| Compound | Symmetry | System | Theory | Calculated VBM–CBM gap [eV] | measured |
|---|---|---|---|---|---|
| 1T-HfSe2 | P-3m1 | -0.5% biaxial strain in the (0001) plane | HSE06@PBE | 0.99 | unstrained HfSe2 (P-3m1): band gap 1.0 eV (295 K, scanning tunnelling spectroscopy) |